First-principles data

compound; space group; system; measured; theory; remark; result
Ti₃S₂Te₄; P3m1; -; -; RPA@r2SCAN; -; formation energy -1.01 eV per atom
cubic cadmium monosulfide; F-43m; -; band gap = 2.42 eV (sphalerite, 298 K); GW (G0W0 from PBE); -; calculated band gap 1.98 eV
Mn₂FePt₂CoAl₂; P-4m2; -; -; TM; doubtful: it includes the strain energy of another functional's geometry; formation energy -0.51 eV per atom
cadmium metagermanate; R-3c; -; -; RPA@r2SCAN; -; formation energy -1.59 eV per atom
RhCo2Ir2Al5; P4/mmm; on the lattice of RhCo2Ni2Al5; -; r2SCAN; -; bulk modulus 279 GPa
C₈H₈BrNO₂; P2₁; [100]–[010] shear strain: +6.75%; -; HSE06+D3(BJ); doubtful; electron effective mass 4.53 electron masses
Hf₆ScGaN; F-43m; -; -; PET-OMat-S (machine-learned potential); -; formation energy -0.46 eV per atom
CdMnO₃; I4/mcm; same cell size and shape as CdTiO₃; -; HSE06; -; largest spin moment on one atom 3.076 μB
Mn₆CAs₂; P-31m; P = 10 GPa; -; PBEsol; -; "lattice constant a 4.517 Å; lattice constant c 5.724 Å; density 8.070 g/cm³; mean distance to the nearest neighbour 1.992 Å"
Cu₃AgIn₅; I-4m2; [001]–[100] shear strain: +4.5%; -; r2SCAN; -; "density of states within about 0.2 eV of the Fermi level 0.310 states/eV per atom; energy relative to the unstrained cell 3.393 meV/atom; shear stress 1.173 GPa"
ordered Ga₀.₆₂₅Al₀.₃₇₅As; R3m; uniaxial [11-20] strain of +0.5%; -; PET-MAD-S 1.6 (machine-learned potential); -; volume 22.9 Å³ per atom
Na₄BaAs₂; R-3m; -; -; HSE06; -; calculated band gap 1.21 eV
ZrNb2Mn; P4/mmm; -; -; SevenNet-l3i5 (machine-learned potential); -; "elastic constant C44 26.30 GPa; Poisson's ratio (Hill average) 0.406; longitudinal speed of sound in a polycrystal 4.797 km/s; transverse speed of sound in a polycrystal 1.912 km/s; elastic Debye temperature 246.4 K"
Sn₂HgS₃; I4/mmm; -; -; SCAN+rVV10; -; formation energy -0.31 eV per atom
BaGe₇P₁₂; R-3; -2% (0001) biaxial strain; unstrained BaGe7P12 (R-3): band gap = 1.6 eV (powder, diffuse reflectance); HSE06; -; calculated band gap 1.70 eV
gallium orthotantalate; C2/m; -; -; OFR2; doubtful; electron effective mass 1.52 electron masses
In2Ga3Al2P7; R3m; +0.75% uniaxial strain along [1-100]; -; PBEsol; doubtful; electron effective mass 0.13 electron masses
titanium trisulphide; P2₁/m; -; band gap = 1.3 eV; r2SCAN+D3(BJ); -; calculated band gap 0.52 eV
C9H9ClN2O2; P-1; +1.6% biaxial strain in the (001) plane; -; r2SCAN+D3(BJ); -; calculated smallest direct gap 2.745 eV
Cu₂ZnSiS₃Te; P1; -; -; PET-OMat-S (machine-learned potential); -; bulk modulus 67 GPa
Li₂SiTe₃; Imm2; -; -; TM; -; hole mass (harmonic mean over directions) 0.707 m_e
Sn₃Br₄I₂; P-3m1; +1% (0001) biaxial strain; -; r2SCAN; -; calculated band gap 2.12 eV
ordered Sr₃Al₀.₅Ga₀.₅O; P4/mmm; ordered P4/mmm structure with 67% unlike-atom pairs; -; HSE06; -; density of states within about 0.4 eV of the Fermi level 0.592 states/eV per atom
Ru2NiAl; P4/mmm; -; -; optPBE-vdW; -; formation energy -0.22 eV per atom